Calculated properties

Compound & Symmetry & Case & Theory & Remark & Result & experimental value \\
\hline
Au2InGaTe4 & I-42m & on the lattice of Ag2InGaTe4 & DFT (r2SCAN) & - & mean distance to the nearest neighbour 2.725 Å; mean distance from the Au site to its 4 nearest neighbours 2.747 Å & - \\
monoclinic Ba1 Nb1 O6 Ta1 & No. 8 & under uniaxial strain of +1.5% in the [001] direction & DFT (PBEsol) & without LO-TO splitting & top optical phonon 832 cm⁻¹ & - \\
monoclinic Cr1 Cu4 & No. 12 & - & vdW-DF3-opt1 & - & density of states within about 0.4 eV of the Fermi level 0.656 states/eV per atom & - \\
orthorhombic Mo1 Si2 V1 & No. 25 & - & RPA@r²SCAN & doubtful: it includes the strain energy of another functional's geometry & energy of formation -0.2 eV per atom & - \\
Ti2VMoSi4 & Pmm2 & - & DFT (PBEsol) & - & density of states within about 0.2 eV of the Fermi level 0.564 states/eV per atom & - \\
tetragonal Al4 Ir3 Pt1 & No. 123 & - & DFT (r2SCAN) & - & density of states within about 0.2 eV of the Fermi level 0.178 states/eV per atom & - \\
Rb2CaMgAs2 & P-4m2 & on the lattice of Rb2CaMgSb2 & SOGGA & doubtful & static permittivity 17 & - \\
orthorhombic La2 S2 Te1 & No. 71 & - & DFT (r2SCAN) & - & lattice constant a 4.513 Å; lattice constant b 5.524 Å; lattice constant c 14.52 Å; density 4.307 g/cm³; mean distance to the nearest neighbour 2.947 Å; mean distance from Te to its 4 nearest neighbours 3.258 Å & - \\
hexagonal Cu1 Ni1 Y1 & No. 187 & - & MACE-MPA-0 (machine-learned potential) & - & bulk modulus 83 GPa & - \\
SrLuSb & I4/mmm & - & hybrid DFT (HSE06) & - & elastic constant C33 95.01 GPa; elastic constant C44 24.05 GPa; Poisson's ratio (Hill average) 0.246; longitudinal speed of sound in a polycrystal 3.498 km/s; transverse speed of sound in a polycrystal 2.031 km/s; elastic Debye temperature 210.7 K & - \\
hexagonal Sc1 Si2 & No. 191 & lattice fixed to that of YSi$_{2}$ & DFT (LDA) & - & density of states within about 0.2 eV of the Fermi level 0.673 states/eV per atom; mean Fermi velocity 5.717 10⁵ m/s & - \\
monoclinic O1 P2 Zr2 & No. 12 & ε$_{biax}$ = -3% in the (100) plane & PET-MAD-S 1.6 (machine-learned potential) & without LO-TO splitting & top optical phonon 587 cm⁻¹ & - \\
orthorhombic La1 N2 O1 Ta1 & No. 46 & - & SevenNet-0 (machine-learned potential) & doubtful; without LO-TO splitting & top optical phonon 782 cm⁻¹ & - \\
cubic In1 Te1 & No. 225 & under uniaxial strain of -3% in the [111] direction & HISS & - & computed band gap 0.0 eV & unstrained In1 Te1 (I4/mcm): band gap = 0.22 eV (polycrystal, optical absorption) \\
orthorhombic Pd2 W1 & No. 71 & - & PET-MAD-S 1.6 (machine-learned potential) & - & volume 15 Å³ per atom & - \\
tetragonal Co2 Fe1 Rh1 & No. 119 & under 4 GPa & PBEsol+DMFT & - & computed band gap 0.0 eV & - \\
orthorhombic ordered Ta$_{0.5}$Nb$_{1.5}$Ni & No. 42 & lattice fixed to that of TaW$_{3}$Ni$_{2}$ & PBEsol+DMFT & - & largest lasting moment of a d shell in the paramagnet 0.126 μB; largest instantaneous moment of a d shell 1.739 μB; mass enhancement of the quasiparticles 1.118 & - \\
rhombohedral Al2 Ga3 N3 P2 & No. 160 & - & DFT (PBEsol) & - & energy of formation -0.4 eV per atom & - \\
monoclinic S3 Y2 & No. 15 & - & hybrid DFT (HSE06) & - & computed smallest direct gap 2.769 eV & S3 Y2 (monoclinic, P21/m): band gap = 2.58 eV \\
Ti6Nb2Pd3Pt & I4mm & - & TPSS & doubtful: it includes the strain energy of another functional's geometry & energy of formation -0.4 eV per atom & - \\
wurtzite AlN & No. 186 & +3% [1-100]/[11-20] shear strain & DFT (r2SCAN) & - & energy relative to the unstrained cell 3.966 meV/atom; shear stress 4.082 GPa & - \\
tetragonal Al2 Nb3 V3 & No. 107 & - & HSE03 & - & bulk modulus 164 GPa & - \\
AgMn2AlO4 & I-42m & - & mBEEF & not the ground state & volume 13 Å³ per atom & - \\
rhombohedral In1 O3 Sc1 & No. 161 & - & DFT (PBEsol) & - & static permittivity 16 & - \\